{"compound": "ordered W0.5Mo0.5S1.5Se0.5", "space_group": "Cm", "system": "(100) in-plane biaxial strain of -2%", "method": "GFN1-xTB (tight binding)", "remark": "doubtful", "electron effective mass m* [m₀]": 0.82}
{"compound": "3C-SiC", "space_group": "F-43m", "method": "DFT-PBE", "cell volume per atom [Å³ per atom]": 10.5, "experimental value": "volume 10.35 Å³/atom (diffraction)"}
{"compound": "TiGa2O5", "space_group": "C2/c", "system": "+1.6% strain along [010], no Poisson relaxation", "method": "DFT-PBE", "mean nearest-neighbour distance [Å]": 1.942, "smallest first-neighbour distance of oxygen [Å]": 1.891, "longest O–neighbour distance in the first coordination sphere [Å]": 2.149}
{"compound": "hcp Y", "system": "at 1.5 GPa", "method": "PET-MAD-S 1.6 (machine-learned potential)", "cell volume per atom [Å³ per atom]": 32.3, "experimental value": "Y (P63/mmc) at ambient pressure: volume 33.01 Å³/atom (diffraction)"}
{"compound": "InBSb2", "space_group": "P3m1", "system": "(11-20)-plane biaxial strain: +1.6%, cell clamped out of plane", "method": "MACE-MPA-0 (machine-learned potential)", "energy difference ΔE with respect to the unstrained lattice [meV/atom]": 5.399, "average of the two in-plane principal stresses (tension taken as positive) [GPa]": 1.989}
{"compound": "Ga2S2Se", "space_group": "P-3m1", "system": "at 2 GPa", "method": "DFT (LDA)", "DOS near E_F (about ±0.2 eV) [states/eV per atom]": 0.442}
{"compound": "wurtzite CdO", "method": "B3LYP", "calculated band-gap energy [eV]": 1.24, "experimental value": "CdO (Fm-3m): optical gap 2.29 eV (polycrystal, direct, Burstein-shifted, electron concentration 0.9 to 1.6e20 cm-3, photocurrent quantum yield spectra)"}
{"compound": "ordered Ge1.5Si1.5N4", "space_group": "C2", "method": "DFT-r2SCAN", "cell volume per atom [Å³ per atom]": 10.4}
{"compound": "AlMnGd2O6", "space_group": "R-3", "system": "at 16 GPa", "method": "PET-OMat-S (machine-learned potential)", "cell volume per atom [Å³ per atom]": 10.3}
{"compound": "SnInCuAu2", "space_group": "P3m1", "method": "DFT-r2SCAN", "lattice parameter along the a axis [Å]": 4.538, "c [Å]": 5.586, "crystallographic density D_x [g/cm^3]": 11.52, "mean nearest-neighbour distance [Å]": 2.724, "smallest first-neighbour distance of indium [Å]": 2.756, "longest In–neighbour distance in the first coordination sphere [Å]": 3.227}
{"compound": "ordered WS1.25Se0.75", "space_group": "Pm", "system": "(001)-plane biaxial strain: +3%, cell clamped out of plane", "method": "r2SCAN+D3(BJ)", "mean nearest-neighbour distance [Å]": 2.455, "smallest first-neighbour distance of selenium [Å]": 2.543, "longest Se–neighbour distance in the first coordination sphere [Å]": 2.555}
{"compound": "BiCu", "space_group": "P6_3/mmc", "method": "PET-MAD-S 1.6 (machine-learned potential)", "wavenumber of the lowest-lying optical phonon at the Brillouin zone centre (negative if imaginary) [cm-1]": 60.26}
{"compound": "ScMg4RbAs4", "space_group": "P2/m", "method": "r2SCAN0", "calculated direct gap E_g,dir [eV]": 2.152}
{"compound": "Al2GaAs3", "space_group": "P3m1", "method": "GFN1-xTB (tight binding)", "cell volume per atom [Å³ per atom]": 22.4}
{"compound": "ordered Cd0.5Zn0.5WO4", "space_group": "P2", "system": "(010) in-plane biaxial strain of -1.5%", "method": "HSE06@PBE", "calculated band-gap energy [eV]": 4.64}
{"compound": "Zn3P2", "space_group": "Pn-3m", "system": "at 4 GPa", "method": "PET-OMAD-S (machine-learned potential)", "cell volume per atom [Å³ per atom]": 17.0, "experimental value": "Zn3P2 (P42/nmc) at ambient pressure: volume 18.59 Å³/atom (diffraction)"}
{"compound": "ZrHfO3S", "space_group": "Pmm2", "method": "DFT-PBE", "remark": "doubtful: it relaxed to a cell whose proportions differ from the given one's by over 8%", "electron effective mass m* [m₀]": 0.96}
{"compound": "Al6Ni4HfBa", "space_group": "P6/mmm", "system": "(0001) in-plane biaxial strain of -2.4%", "method": "DFT-PBE", "calculated band-gap energy [eV]": 0.00}
{"compound": "WMnB2", "space_group": "Amm2", "method": "PET-OMat-S (machine-learned potential)", "bulk modulus B_0 [GPa]": 276}
{"compound": "Pt3CoGeSi3", "space_group": "Pm", "method": "DFT-PBE", "lattice parameter along the a axis [Å]": 5.508, "b-axis lattice constant [Å]": 3.567, "c [Å]": 6.005, "crystallographic density D_x [g/cm^3]": 11.27, "mean nearest-neighbour distance [Å]": 2.386, "conventional unit-cell parameter β [deg]": 90.26}
{"compound": "TaWS2Se2", "space_group": "P3m1", "method": "vdW-DF-cx", "remark": "doubtful: it includes the strain energy of another functional's geometry", "E_f [eV atom⁻¹]": -0.87}
{"compound": "SiO2", "space_group": "P3121", "system": "+3.6% biaxial strain in the (0001) plane, other dimensions held", "method": "DFT-r2SCAN", "wavenumber of the lowest-lying optical phonon at the Brillouin zone centre (negative if imaginary) [cm-1]": 106.6, "one-third of the trace of the high-frequency dielectric tensor": 2.300, "n_∞ (orientational average)": 1.516, "n_e − n_o": -0.001, "experimental value": "unstrained SiO2 (quartz, P3121): refractive index 1.55 (rounded), size of the birefringence 0.009 (approximate value); unstrained SiO2 (α-quartz, P3121): electronic permittivity 2.4"}
{"compound": "ZnCuNiTi", "space_group": "P4mm", "method": "DFT (LDA)", "DOS near E_F (about ±0.2 eV) [states/eV per atom]": 0.759, "Fermi velocity averaged over the Fermi surface [10⁵ m/s]": 2.994}
{"compound": "Ru3NiSi4", "space_group": "Pm", "method": "DFT-PBEsol", "crystallographic density D_x [g/cm^3]": 7.595, "mean nearest-neighbour distance [Å]": 2.382, "lattice parameter along the a axis [Å]": 5.630, "b-axis lattice constant [Å]": 2.953, "c [Å]": 6.237, "conventional unit-cell parameter β [deg]": 90.04}
{"compound": "Al2NiCo", "space_group": "Cmmm", "system": "(001) in-plane biaxial strain of -0.5%", "method": "PET-OMat-S (machine-learned potential)", "cell volume per atom [Å³ per atom]": 11.8}
{"compound": "HfIr2", "space_group": "Fd-3m", "method": "optB88-vdW", "DOS(E_F) [states/eV per atom]": 0.926}
{"compound": "AlGa2N3", "space_group": "P3m1", "system": "(0001) in-plane biaxial strain of +0.75%", "method": "DFT-PBEsol", "lattice strain Δd/d_0 of the (0001) planes [%]": -0.382}
{"compound": "B-Ta2O5", "system": "at 4 GPa", "method": "DFT-PBEsol", "calculated band-gap energy [eV]": 3.18, "experimental value": "Ta2O5 (phase not stated) at ambient pressure: band gap 4.2 eV (300 K)"}
{"compound": "TiSi3O8", "space_group": "P-4m2", "method": "DFT-PBEsol", "cell volume per atom [Å³ per atom]": 18.7}
{"compound": "ordered Ga0.5Al0.5As", "space_group": "P3m1", "method": "DFT-PBE", "electron effective mass m* [m₀]": 0.06}
{"compound": "Nb5TaAs3P3", "space_group": "Cm", "method": "DFT-r2SCAN", "DOS near E_F (about ±0.4 eV) [states/eV per atom]": 0.241}
{"compound": "AlCdCa", "space_group": "P-62m", "method": "MACE-MPA-0 (machine-learned potential)", "Hill-averaged shear modulus G_H [GPa]": 25.30, "Young's modulus (Voigt–Reuss–Hill average) [GPa]": 62.72, "C11 [GPa]": 69.58, "C12 [GPa]": 17.64, "C13 [GPa]": 32.38, "C33 [GPa]": 57.66}